| Formula | Symmetry | System | Method | Remark | Result | lab value |
|---|---|---|---|---|---|---|
| Na1 P1 Zn1 | P63/mmc | - | GGA-PBEsol | - | ΔHf -0.41 eV atom⁻¹ | - |
| Ga4 N3 Sb1 | P3m1 | - | BEEF-vdW | - | mean atomic volume 16.4 A^3/atom | - |
| CaCu5-type SrPt5 | - | +1.2% biaxial strain in the (10-10) plane | GGA-PBEsol | without LO-TO splitting | highest-frequency Γ mode without LO–TO splitting 213 cm⁻¹ | - |
| Au2 Pd1 Zn2 | R-3m | -1.5% biaxial strain in the (0001) plane | HLE17 | - | near-Fermi-level density of states (DOS, window half-width ≈ 0.2 eV) 0.234 states/eV per atom | - |
| Bi1 Br1 Ca4 Te2 | I4/mmm | - | r²SCAN | without LO-TO splitting | highest-frequency Γ mode without LO–TO splitting 179 cm⁻¹ | - |
| LiIrS2 | P-3m1 | - | rev-vdW-DF2 | - | incompressibility 79 GPa | - |
| Cd1 Hg1 Te4 Zn2 | Cm | - | PET-OMat-S (machine-learned potential) | - | ΔHf -0.38 eV atom⁻¹ | - |
| 1T-hafnium disulfide | - | -0.75% uniaxial strain along [11-20] | PET-OMat-S+D3(BJ) (machine-learned potential) | - | strain energy per atom 0.482 meV/atom; axial stress under uniaxial loading (tensile positive) -0.981 GPa | - |
| Ti2AgCu | P4mm | - | HSE | - | ΔHf -0.06 eV atom⁻¹ | - |
| O6 Ra2 Sn1 Zr1 | Fm-3m | - | r²SCAN | - | calculated energy gap 4.43 eV | - |
| Mg1 Se2 Sr1 | R-3m | +1.5% biaxial strain in the (0001) plane | HSE | - | calculated Eg (direct) 3.003 eV | - |
| Ag1 Cu2 Sn2 | P-6m2 | on the lattice of PdCu2Sn2 | HSE | - | near-Fermi-level density of states (DOS, window half-width ≈ 0.2 eV) 0.314 states/eV per atom | - |
| Mn1 Pd2 | C2/m | - | SevenNet-0 (machine-learned potential) | not the ground state | lowest zone-centre optic mode frequency (negative when imaginary) 66.30 cm⁻¹ | - |
| Al2 As1 Ga1 P2 | I-4m2 | - | LDA | doubtful | conduction-band effective mass 0.33 m_e | - |
| Be1 Mn3 O6 | R3 | - | r²SCAN | - | hole effective mass mh* harmonically averaged over directions 2.052 m_e; maximum local spin moment 4.111 μ_B | - |
| Ir3 Ni1 Ru2 Sc6 | C2/m | +3% uniaxial strain along [010], other dimensions held | CHGNet 0.3.0 (machine-learned potential) | without LO-TO splitting | highest-frequency Γ mode without LO–TO splitting 197 cm⁻¹ | - |
| Ca2 Mg1 Te3 | Immm | - | GGA-PBEsol | - | Γ-point frequency of the computational cell's topmost phonon branch 239.6 cm⁻¹ | - |
| monoclinic zirconia | - | - | rSCAN | - | calculated energy gap 4.12 eV | band gap 5.5 eV |
| Ag2 Au1 Hf1 | I4/mmm | on the lattice of TiAg2Au | r²SCAN | doubtful: it relaxed to a cell whose proportions differ from the given one's by over 8% | lowest zone-centre optic mode frequency (negative when imaginary) 104.1 cm⁻¹ | - |
| K1 S1 Sc1 Te1 | R3m | - | LDA | - | calculated energy gap 0.42 eV | - |
| CdSe (cadmium selenide) | P3221 | on the lattice of HgSe | HSE06+D3 | - | calculated energy gap 0.72 eV | unstrained CdSe (P63mc): band gap 1.7 eV (bulk) |
| Ga2 P1 Ti6 | P-62m | - | PET-OMat-S (machine-learned potential) | - | ΔHf -0.66 eV atom⁻¹ | - |
| Ta1 W5 | Cmmm | -1.2% uniaxial strain along [001] | HSE | - | near-Fermi-level density of states (DOS, window half-width ≈ 0.2 eV) 0.260 states/eV per atom; strain energy per atom 2.634 meV/atom; axial stress under uniaxial loading (tensile positive) -4.645 GPa | - |
| Al4 As4 Mg1 Se1 | R3m | on the lattice of CdAl4As4Se | GGA-PBEsol | - | lowest zone-centre optic mode frequency (negative when imaginary) 39.03 cm⁻¹; mean electronic dielectric constant ε∞ 8.635; long-wavelength index of refraction (isotropic average) 2.939; signed birefringence (nε − nω) -0.068 | - |
| Cd4 Pb1 Se1 Te4 | I4/mmm | - | rev-vdW-DF2 | - | mean atomic volume 29.1 A^3/atom | - |
| SrCuPF | P4/nmm | - | PET-MAD-S 1.6 (machine-learned potential) | - | lowest zone-centre optic mode frequency (negative when imaginary) 87.29 cm⁻¹ | - |
| Ga1 In1 Te3 | Cmc21 | +3% uniaxial strain along [100] | r2SCAN+rVV10 | - | calculated Eg (direct) 0.822 eV | - |
| As1 Nb1 P3 Ta3 | Cm | - | PET-OMat-S (machine-learned potential) | - | mean atomic volume 16.4 A^3/atom | - |
| Au2 Hf1 Mg1 | Fm-3m | - | PET-OMAD-S (machine-learned potential) | - | incompressibility 126 GPa | - |
| In1 Nb2 O8 Sc1 | P2 | - | HSE06+BSE | - | electron–hole binding energy of the lowest direct excitonic state 0.518 eV; photon energy of the first optically allowed exciton resonance 4.547 eV; 589 nm refractive index with excitonic contributions included 2.320 | - |
| Cd3 Sn2 Te5 | C2/m | - | LDA | without LO-TO splitting | highest-frequency Γ mode without LO–TO splitting 126 cm⁻¹ | - |
| TiZrSb | I4/mmm | - | SOGGA | - | mean atomic volume 20.2 A^3/atom | - |